Calculations on La2ScAlO6 (P4/mmm) with DFT (PBE) yield a me* of 0.66 m₀.

With r2SCAN meta-GGA, we obtain for Cd3Pb3S5Se (P3m1) a mean atomic volume of 30 A^3/atom.

Calculations on AgO₄SbV (P4₃22) with r2SCAN meta-GGA yield a largest local spin magnetic moment μ_spin of 1.730 Bohr magnetons.

With DFT (PBE), we obtain for S₃SeSnZr (P3m1) (+1.5% [1-100] uniaxial strain) a calculated minimum direct band gap of 1.174 eV.

Calculations on Mo₃ReS₈ (Pmm2) with rev-vdW-DF2 yield an electronic DOS in a window of about ±0.4 eV centered on the Fermi energy of 0.238 states/eV per atom.

Calculations on Cu₂InLuO₄ (P-3m1) with DFT (PBE) (remark: doubtful) yield a mean atomic volume of 15 A^3/atom.

With DFT (PBEsol), we obtain for CaMn₂Sb₂ (P-3m1) (biaxially strained by -1.6% in the (0001) plane) a lattice parameter a of 4.286 Å, a c lattice constant of 7.478 Å, a density of 5.492 g/cc, a mean nearest-neighbor separation of 2.697 Å, a distance from antimony to the closest atom in its first coordination shell of 2.586 Å and a longest center-to-vertex distance in the Sb coordination polyhedron of 2.679 Å. As measured, unstrained CaMn2Sb2 (P-3m1) has a = 4.536, c = 7.493 Å (single crystal, single-crystal XRD).

With r²SCAN+rVV10, we obtain for Ni₃RuSi₄ (R3) a heat of formation of -0.5 eV per atom.

Calculations on a sheet of SSeZr (isotropic in-plane strain of +1.6%) with GFN1-xTB (tight binding) yield a harmonic mean of the directional hole effective masses of 0.523 m₀, a strain energy per atom of 4.287 meV/atom and a mean in-plane 2D stress (positive = tensile) of 0.980 N/m.

Calculations on α-bismuth triborate with GW (G₀W₀@PBE) yield a calculated minimum direct band gap of 6.314 eV.

With r2SCAN meta-GGA, we obtain for beta1-Ni₃Si a mean atomic volume of 10 A^3/atom.

With DFT (PBE), we obtain for HfS₈SnZr₂ (C2/m) (biaxially strained by -1.5% in the (001) plane) a lattice parameter a of 12.58 Å, a unit-cell parameter b of 7.298 Å, a c lattice constant of 7.419 Å, a density of 4.340 g/cc, a mean nearest-neighbor separation of 2.563 Å and a distance from tin to the closest atom in its first coordination shell of 2.603 Å.

Calculations on Ni2AsI (R3m) (at 2 GPa) with DFT (PBE) yield a mean atomic volume of 21 A^3/atom.

With DFT (PBEsol), we obtain for Fe₃Mn₂ (Fmmm) a heat of formation of 0.0 eV per atom.

Calculations on B₃Ga₄P₇ (Cm) (-1.5% [001] uniaxial strain) with GLLB-SC yield a harmonic mean of the directional hole effective masses of 0.282 m₀.

Calculations on SnPb3S4 (Cmmm) (at 2 GPa) with DFT (PBE) yield a calculated bandgap energy of 0.0 eV.